DFT results

Cs3Cr2O2F7 in C2/c, monoclinic
functional: PBE+U
formation energy from the elements: -2.73 eV per atom

Ga5P3As2 in R3m, rhombohedral, (0001) plane strained biaxially by -2.25%, remaining dimensions unchanged
functional: PET-MAD-S 1.6 (machine-learned potential)
elastic strain energy: 12.97 meV/atom
average of the two in-plane principal stresses (tension taken as positive): -4.582 GPa

LaIn3 in Pm-3m, cubic
functional: PET-OMAD-S (machine-learned potential)
lowest zone-centre optic mode frequency (negative when imaginary): 72.27 cm-1

beta-LiAl in Fd-3m, at 4 GPa
functional: r2SCAN
computed E_gap: 0.00 eV
lab value: LiAl (NaTl type, Fd-3m) at ambient pressure: band gap 0 eV (metallic, no gap)

Sn5C4Ge in P3m1, trigonal
functional: PET-OMAD-S (machine-learned potential)
remark: doubtful: it relaxed to a cell whose proportions differ from the given one's by over 8%
bulk modulus K: 104 GPa

W2SSe3, sheet, -0.5% biaxial strain in its plane
functional: PBE
elastic strain energy: 0.889 meV/atom
average in-plane stress σ2D (+ tensile, − compressive): -0.772 N/m

PbGeAs2 in R3m
functional: PBE
D(E) averaged from about 0.2 eV below to about 0.2 eV above EF: 0.451 states/eV per atom

rock-salt SnS
functional: HSE06
remark: doubtful: the k-points may have missed a band edge, or a crossing of bands
computed E_gap: 0.28 eV
lab value: SnS (orthorhombic, Pnma): band gap 1.08 eV (single crystal, 300 K, indirect, optical absorption)

GaP in P63/mmc
functional: HSE06
computed lowest direct band-gap energy E_dir: 1.556 eV
lab value: GaP (F-43m): smallest direct gap 2.78 eV (E0 end point of the alloy series)

WSTe in R3m, rhombohedral, R3m-ordered, unlike-pair fraction 55%
functional: PBE+D3(BJ)
density ρ: 8.832 g/cm³
mean nearest-neighbour distance: 2.515 angstrom
lattice parameter a: 6.620 angstrom
c-axis length: 20.42 angstrom

Mn3Ga in Pm, +1.5% biaxial strain in the (001) plane, other dimensions held
functional: PBE
magnetic moment per atom: 0.00 μB per atom
lab value: unstrained Mn3Ga (D0_22, I4/mmm): saturation moment per atom 0.1 μB

HfZrSe4 in C2/m, monoclinic, +1.5% isotropic strain within the (100) plane
functional: LDA
remark: doubtful: the gap is so narrow that the bands may be crossed or inverted
computed lowest direct band-gap energy E_dir: 0.083 eV